We ran DFT (PBEsol) on HfZrTi2O8 (#25) and found that its atomic volume is 12.7 A^3/atom.
When Sm2CuS4 (#139) is calculated with DFT (PBEsol), the atomic volume is 20.1 A^3/atom.
When cubic scandium mononitride (+1.5% uniaxial strain along [001]) is calculated with DFT (PBEsol), the atomic volume is 11.3 A^3/atom. When unstrained ScN (Fm-3m) is measured, the volume is 11.46 Å³/atom (diffraction).
We ran DFT (PBEsol) on D023 zirconium trialuminide and found that its atomic volume is 17.1 A^3/atom. As measured, it has a volume of 17.26 Å³/atom (diffraction).
When Sc3InAlN5 (Imm2) is calculated with PET-OMat-S (machine-learned potential), the atomic volume is 11.3 A^3/atom.
We ran PET-MAD-S 1.6 (machine-learned potential) on InCuH2O2 (#115) (at 4 GPa) and found that its atomic volume is 10.5 A^3/atom.
When Al2AsN (#8) (+1% biaxial strain in the (010) plane) is calculated with DFT (r2SCAN), the atomic volume is 15.8 A^3/atom.
We ran DFT (r2SCAN) on AuCuIn2Sn4 (P-3m1) and found that its atomic volume is 25.0 A^3/atom.
We ran DFT (PBEsol) on Pb4GeSn3 (#3) (-1% uniaxial strain along [001]) and found that its atomic volume is 35.9 A^3/atom.
We ran rev-vdW-DF2 on Na3SbS4 (I-43m) (-1% uniaxial strain along [111]) (remark: doubtful: the differences between the cells may be largely numerical noise or rounding) and found that its atomic volume is 22.8 A^3/atom. Experiment gives unstrained Na3SbS4 (P-421c) a volume of 23.39 Å³/atom (diffraction).
We ran rigid-ion Morse (force field) on delafossite ScCuO2 (R-3m) (at 6 GPa) and found that its atomic volume is 12.2 A^3/atom. In the lab, ScCuO2 (R-3m) at ambient pressure shows a volume of 12.75 Å³/atom (diffraction).
We ran revPBE+D3(BJ) on rock-salt SrO (Fm-3m) and found that its atomic volume is 17.1 A^3/atom. Measurements on SrO (Fm-3m) find a volume of 17.18 Å³/atom (diffraction).
When Ga5AlN6 (#146) (-2.4% biaxial strain in the (0001) plane) is calculated with r2SCAN+rVV10, the atomic volume is 10.8 A^3/atom.
We ran DFT (PBE) on Ag5Pd3 (#139) and found that its atomic volume is 16.8 A^3/atom.
When CoPd (#187) (+0.75% uniaxial strain along [0001]) is calculated with DFT (PBE), the atomic volume is 13.5 A^3/atom.
When Li2BaSrBr6 (P4/mmm) is calculated with DFT (PBEsol), the atomic volume is 26.0 A^3/atom.
We ran PET-OMat-S (machine-learned potential) on rhombohedral perovskite potassium niobium oxide and found that its atomic volume is 13.7 A^3/atom. Experiment gives KNbO3 (P4mm) a volume of 12.98 Å³/atom (diffraction).
We ran r2SCAN+D3(BJ)-ATM on hafnium zirconate (#119) and found that its atomic volume is 14.1 A^3/atom.
When AuBi3 (#221) is calculated with DFT-LDA, the atomic volume is 26.2 A^3/atom.
We ran r2SCAN+rVV10 on Hf2TiC2N (#156) and found that its atomic volume is 11.4 A^3/atom.
We ran DFT (PBE) on matlockite-type PbFBr and found that its atomic volume is 25.4 A^3/atom. As measured, PbFBr (P4/nmm) has a volume of 22.10 Å³/atom (diffraction).
We ran PET-OMAD-S (machine-learned potential) on Li2TaNbO6 (Amm2) (+4.5% biaxial strain in the (100) plane) and found that its atomic volume is 14.8 A^3/atom.
When rock-salt scandium monoarsenide (#225) is calculated with RPBE, the atomic volume is 21.2 A^3/atom. In the lab, it shows a volume of 20.39 Å³/atom (diffraction).
When AlTa3Co8 (#156) is calculated with DFT-LDA, the atomic volume is 11.7 A^3/atom.
When Ga2PN (P-4m2) (at 4 GPa) is calculated with MACE-MPA-0 (machine-learned potential), the atomic volume is 15.3 A^3/atom.
When Ta3VO10 (#6) (at 6 GPa) is calculated with DFT (PBEsol), the atomic volume is 11.4 A^3/atom.
When Co2Al9 (P21/c) is calculated with DFT (PBE), the atomic volume is 15.1 A^3/atom.
We ran DFT (PBE) on ScGa3N4 (#187) (at 4.5 GPa) and found that its atomic volume is 11.6 A^3/atom.
When TiNbMo2 (#225) is calculated with DFT (PBEsol), the atomic volume is 15.8 A^3/atom.
When damiaoite (PtIn2) (at 1 GPa) is calculated with SevenNet-0 (machine-learned potential), the atomic volume is 22.5 A^3/atom. In experiments on PtIn2 (Fm-3m) at ambient pressure, the volume is 21.37 Å³/atom (diffraction).
When MgTiH3 (Cmcm) is calculated with DFT (PBEsol), the atomic volume is 8.8 A^3/atom.
We ran DFT (PBEsol) on silver(I) sulfide (#63) (-1.6% biaxial strain in the (001) plane) and found that its atomic volume is 19.3 A^3/atom. Measurements on unstrained Ag2S (P21/c) find a volume of 18.95 Å³/atom (diffraction).